Computed values

Compound, Space group, Theory, Volume [Å³/atom], expt.
intermetallic PdAu3Al4, Cc, PBEsol, 16.5, -
AgSn4Se5 (silver tin selenide), I4/m, MACE-MPA-0 (machine-learned potential), 26.0, -
La2GeS5, Pbam, SevenNet-l3i5 (machine-learned potential), 21.9, La2GeS5 (P21/c): volume = 23.47 Å³/atom (diffraction)
LaBi3In4O12 (lanthanum bismuth indium oxide), Pm, PBEsol, 13.7, -
C40 VSi2, P6222, PET-MAD-S 1.6 (machine-learned potential), 12.4, volume = 12.82 Å³/atom (diffraction)
ordered In0.25Al0.75P0.5As0.5, Amm2, GFN1-xTB (tight binding), 22.6, -
hexagonal NiSrO3, P63/mmc, r2SCAN+rVV10, 11.7, -
Ba2HfSe4 (barium hafnium selenide), I4/mmm, r²SCAN, 31.3, -
AlScSe2Te, Imm2, SG4, 24.8, -
YTe2 (yttrium telluride), P4/nmm, PET-OMAD-S (machine-learned potential), 28.0, -
Bi5AsSb2Se4Te8, Pm, HSE06+D3, 31.4, -
Fr6H2Br3F, Cm, PET-MAD-S 1.6 (machine-learned potential), 39.8, -
intermetallic Lu3Ni2PdPb3, P-62m, HSE06, 20.8, -
Hf3Ni2SiGe3, Cm, HSE06, 15.7, -
intermetallic V2W6Sn, Immm, r²SCAN, 15.9, -
intermetallic Mg3Lu3Ir2Au, P-62m, r²SCAN, 20.1, -